Formula, Symmetry, Case, experiment, Theory, Result
P, -, atomically thin sheet, -, DFT-LDA, electron affinity 4.46 eV
hexagonal Pt₂Si₃, P6₃/mmc, "(0001) biaxial strain, ε = +1.6%", -, PET-MAD-S 1.6 (machine-learned potential), volume 16.3 Å³/atom
rock-salt VC, -, -, volume = 9.14 Å³/atom (diffraction), RPBE, volume 9.1 Å³/atom
tetragonal KScTi₂O₆, I-42m, -, -, SevenNet-0 (machine-learned potential), volume 11.3 Å³/atom
orthorhombic CdCrO₂, Cmmm, -, -, DFT (PBE), volume 12.8 Å³/atom
hexagonal SbVC₂, P6₃mc, -, -, DFT (PBE), lattice constant a 3.346 Å; lattice constant c 11.62 Å; density 5.799 g/cm³; mean distance to the nearest neighbour 2.045 Å
orthorhombic AgCo₃, Pmmm, -, -, EAM (force field), volume 12.9 Å³/atom
trigonal GePtS₂Se₂, P3m1, "(0001) biaxial strain, ε = +1.5%", -, PBE+D3(BJ), "energy relative to the unstrained cell 4.166 meV/atom; mean in-plane stress, positive in tension 2.286 GPa"